## K3Au3As2 [P-3m1]
r²SCAN+rVV10 results
ΔHf: -0.45 eV atom⁻¹

## InTiSBr₅ [No. 10], orbitals: Br In S Ti
r²SCAN+rVV10 results
calculated smallest direct bandgap minus fundamental bandgap of an isolated layer: 0.04 eV
isolated-layer ionization energy IE (work function if metallic): 7.33 eV
work function difference ΔΦ between the two faces of a free-standing layer: 0.00 eV
calculated bulk-to-monolayer band-gap widening: 0.10 eV
areal magnetization of an isolated monolayer: 0 μB per nm²

## Na₅BrCl₄ [No. 139]
r²SCAN results
atomic volume: 22.9 Å3/atom

## Be₂GaAsTe₂ [No. 44]
r²SCAN+rVV10 results
mass per unit volume: 5.16 g/cc
E_coh: 3.58 eV atom⁻¹

## Co₂BeSi [No. 225]
r²SCAN results
magnetization M: 0.00 μB/atom

## C14 SrMg₂ [No. 194]
r²SCAN results
calculated bandgap energy: 0.00 eV

## B2 VMn
r²SCAN results
atomic volume: 13.2 Å3/atom
measured: volume 12.19 Å³/atom (diffraction)

## NaSbTeO6 [Imma]
r²SCAN results
mass per unit volume: 4.66 g/cc
energy relative to competing phases: 32 meV per atom
E_coh: 3.98 eV atom⁻¹

## Si(111) terminated with 2/3 ML CH₃ and 1/3 ML SiH₃ under +1.2% strain
Our DFT code (LDA) results
reaction energy for surface grafting: 0.125 eV per site
depth of the valence band maximum below the vacuum level: 4.30 eV

## Ta₂VB₆ [No. 191]
r²SCAN results
mass per unit volume: 10.03 g/cc
energy relative to competing phases: 41 meV per atom
E_coh: 7.13 eV atom⁻¹
electronic DOS g(EF): 0.29 per eV per atom

## Rh4P3Te5 [R3]
r²SCAN results
atomic volume: 19.7 Å3/atom

## VOF3 [Cc], (11-1) surface
r²SCAN+rVV10 results
remark: may be polar
surface energy γ: 0.31 J/m2

## ScFeSi [No. 62]
r²SCAN results
magnetization M: 0.00 μB/atom

## ScOI [No. 129]
r²SCAN+D4 results
mass per unit volume: 4.94 g/cc

## Ge with 10% Si, doped with 10^20.1 cm⁻³ Ga, grown at 800 °C
Our DFT code (r²SCAN) results
remark: an upper limit
log10 of the compensating charge density in cm⁻³: 12

## sodium-doped SnSe containing 35 mol% SnS, with a dopant concentration of 10^17 cm⁻³, grown at 360 °C and anion share 1
VASP (PBEsol with hybrid band edges) results
remark: in holes, at the solubility limit
base-10 logarithm of the doping limit per cm³: 19.74

## K5AlS4 [I-4]
r²SCAN results
magnetization M: 0.00 μB/atom

## Ag3PO4 [P-43n]
r²SCAN results
ε_elec from r2SCAN: 4.10

## CsC₆ [No. 166]
r²SCAN+rVV10 results
ΔHf: -0.09 eV atom⁻¹

## CaNi₂Al₄Si₃ [No. 164], (0001) surface plane, non-spin-polarized
r²SCAN results
surface energy γ: 1.14 J/m2

## Sr3Zn2O4Cl2 [I4/mmm]
r²SCAN results
mass per unit volume: 4.83 g/cc
E_coh: 4.45 eV atom⁻¹

## ThP₂ [No. 11], (011) surface plane
r²SCAN+rVV10 results
surface energy γ: 1.15 J/m2

## ThTeF₂ [No. 11], (101̄) surface plane
r²SCAN+rVV10 results
ionisation potential (IP) with the slab's exchange-correlation functional: 4.75 eV
EA (slab functional): 2.98 eV

## PaUAs₄ [No. 11]
r²SCAN results
remark: the magnetic order is undecided
magnetization M: 0.00 μB/atom